Computed values

At the r²SCAN level, TaPt2Ni [I4/mmm, tetragonal] shows a formation energy of -0.69 eV/atom.

According to AM05, Li3PtPd8 [R-3m, rhombohedral] (remark: doubtful: it includes the strain energy of another functional's geometry) has a formation energy of -0.06 eV/atom.

According to vdW-DF-cx, Sr2NiH4 [I4/mmm, tetragonal] has a formation energy of -0.49 eV/atom.

According to GGA-PBEsol, BaIr2Ga5 [Immm, orthorhombic] has a formation energy of -0.50 eV/atom.

According to PET-OMAD-S (machine-learned potential), 1T-phase WSe2 (remark: doubtful: it includes the strain energy of another functional's geometry) has a formation energy of -0.34 eV/atom. Experimentally, WSe2 (P63/mmc) has a formation enthalpy of -185.3 kJ/mol (298 K).

According to RPA@PBEsol, Na2LiFeH6 [P-3m1] (remark: doubtful: it includes the strain energy of another functional's geometry) has a formation energy of -0.19 eV/atom.

According to HSE, UPtSn [P-62m, hexagonal] (remark: doubtful: it includes the strain energy of another functional's geometry) has a formation energy of -1.00 eV/atom.

According to HSE, In3GaAl2Sb6 [Cm, monoclinic] (Cm atomic arrangement with 67% mixed pairs) has a formation energy of -0.24 eV/atom.

At the r²SCAN level, Sc4AsTe2Se [I4/mmm, tetragonal] shows a formation energy of -1.47 eV/atom.

According to SevenNet-l3i5 (machine-learned potential), cubic LaCuO3 has a formation energy of -1.98 eV/atom.

At the SCAN+rVV10 level, GdVO4 [P4/nbm, tetragonal] (remark: doubtful: it includes the strain energy of another functional's geometry) shows a formation energy of -3.27 eV/atom.

At the r²SCAN level, Cs4In4Po3Te [Cm, monoclinic] shows a formation energy of -0.75 eV/atom.

At the GGA-PBEsol level, Ag6Au2In [Immm, orthorhombic] shows a formation energy of -0.07 eV/atom.

According to GGA-PBEsol, NbWS3Se [P3m1, trigonal] (remark: doubtful: it includes the strain energy of another functional's geometry) has a formation energy of -0.95 eV/atom.

At the GGA-PBEsol level, Pd2NiSi2 [P3m1] shows a formation energy of -0.16 eV/atom.

At the GGA-PBEsol level, Hf8Ir4As3P [Cm, monoclinic] shows a formation energy of -0.96 eV/atom.